Calculated properties

We ran r2SCAN+U on Sr6MgW4O18 (P1) and found that its volume is 14.3 Å³/atom.
We ran r2SCAN on GaCuHf (P-6m2, hexagonal) and found that its interband ε2 (0.5 eV) is 14, its interband ε2 (0.75 eV) is 39, its interband ε2 (1 eV) is 21, its interband ε2 (1.25 eV) is 27, its interband ε2 (1.5 eV) is 38 and its interband ε2 (2 eV) is 18.
When CaAgTl (P-6m2) is calculated with r2SCAN, the electrons per atom (filled shells, Ag 4d) is 9.9, the band centre from the Fermi level (filled shells, Ag 4d) is -4.76 eV, the electrons per atom (filled shells, Tl 6s) is 1.6, the band centre from the Fermi level (filled shells, Tl 6s) is -6.71 eV, the electrons per atom (filled shells, Tl 6p) is 2.9 and the band centre from the Fermi level (filled shells, Tl 6p) is -1.68 eV.
When AgMo2O13P3 (P21/c, monoclinic) is calculated with r2SCAN+U, the mean Bader basin volume (Ag) is 19.8 Å³, the mean Bader basin volume (Mo) is 9.9 Å³, the mean Bader basin volume (P) is 2.8 Å³ and the mean Bader basin volume (O) is 15.4 Å³.
We ran r2SCAN on Ni2ScCaAs2 (P63/mmc, hexagonal) and found that its electrons per atom (filled shells, As 4p) is 4.2 and its band centre from the Fermi level (filled shells, As 4p) is -3.91 eV.
When Bi2O2BrCl (P4mm, tetragonal) is calculated with r2SCAN+rVV10, the electron density of states mass is 0.41 m_e, the effective density of conduction states at 300 K is 6.6e+18 per cm³, the distance to the next conduction band is 0.44 eV, the hole mass is 1.8 m_e, the hole density of states mass is 5.5 m_e and the effective density of valence states at 300 K is 3.2e+20 per cm³.
We ran r2SCAN on BaMgGe2 (Pnma) and found that its electrons per atom (filled shells, Ba 5p) is 6.0, its band centre from the Fermi level (filled shells, Ba 5p) is -14.00 eV, its electrons per atom (filled shells, Ge 4s) is 1.6, its band centre from the Fermi level (filled shells, Ge 4s) is -8.78 eV, its electrons per atom (filled shells, Ge 4p) is 3.6 and its band centre from the Fermi level (filled shells, Ge 4p) is -2.84 eV.
When Ce2Tl3LiSe6 (C2/m, monoclinic) is calculated with r2SCAN+rVV10, the volume is 28.5 Å³/atom.
We ran r2SCAN+rVV10 on ZnFrI3 (Cmc21, orthorhombic) and found that its electrons per atom (filled shells, Zn 3d) is 10, its band centre from the valence band top (filled shells, Zn 3d) is -6.02 eV, its electrons per atom (filled shells, I 5p) is 5.6 and its band centre from the valence band top (filled shells, I 5p) is -1.21 eV.
When Cr2ScNa3Te6 (C2/m, monoclinic) is calculated with r2SCAN+rVV10, the formation energy is -0.95 eV/atom.
When Cu3PtSr2 (Pmm2, orthorhombic) is calculated with r2SCAN, the elastic constant (C44) is 26.5 GPa, the elastic constant (C55) is 27.9 GPa and the elastic constant (C66) is 29.3 GPa.
When OsK2NCl5 (Pnma, orthorhombic) is calculated with r2SCAN, the energy above hull is 79 meV/atom, the cohesive energy is 3.58 eV/atom, the density is 3.40 g/cm³ and the formation energy with spin-orbit coupling is -1.237 eV/atom.
We ran r2SCAN on Ni3Ge2 (R-3m) and found that its bulk modulus is 163 GPa.
When AlCoRh2 (P4/mmm, tetragonal) is calculated with r2SCAN, the calculated band gap is 0.00 eV.
We ran r2SCAN on TaTi8 (I4/mmm, tetragonal) and found that its width of hyperbolic range is 0.00 eV and its mean interband ε2 from 800 to 2500 nm is 29.
When HgAg2Rb3F9 (P-3m1, trigonal) is calculated with r2SCAN, the formation energy is -2.09 eV/atom.
We ran r2SCAN+rVV10 on Bi3Ca2 (Immm, orthorhombic) and found that its mean interband ε2 from 800 to 2500 nm is 8.5.
When MgLu2Ge2 (P4/mbm, tetragonal) is calculated with r2SCAN, the electrons per atom (filled shells, Ge 4p) is 3.2 and the band centre from the Fermi level (filled shells, Ge 4p) is -3.00 eV.
We ran r2SCAN+rVV10 on Ga2Te2Se (Imm2, orthorhombic) and found that its calculated least direct gap is 1.52 eV and its calculated band gap with spin-orbit coupling is 1.27 eV. In experiments on Ga2Te2Se (defect zincblende with ordered vacancy planes, F-43m), the band gap is 1.22 eV (optical transmission and reflectance). In experiments on Ga2Te2Se (defect zincblende, vacancies without long-range order, F-43m), the band gap is 1.27 eV (optical transmission and reflectance).
We ran HSE06 on AgAuSe (Cc) and found that its calculated least direct gap is 2.04 eV, its calculated band gap with spin-orbit coupling is 1.69 eV and its calculated least direct gap with spin-orbit coupling is 1.97 eV.
When Cr2CuBaO8 (P-1, triclinic) is calculated with r2SCAN, the volume is 13.3 Å³/atom.
We ran r2SCAN+rVV10 on Tl2MgCl3F (Immm) and found that its hole mass (along b) is 0.33 m_e and its hole mass (along a) is 0.69 m_e.
When PdNi4V (F-43m, cubic) is calculated with r2SCAN, the bulk modulus is 213 GPa.
When Na8TiAs4 (Fd-3m) is calculated with r2SCAN shifted to the HSE06 gap, the refractive index at long wavelengths is 2.61, the electronic permittivity is 6.82, the refractive index at 589 nm is 3.44, the onset of direct absorption at 1 per μm is 1.89 eV, the calculated onset above band gap is 0.12 eV and the onset of direct absorption at 10 per μm is 2.02 eV.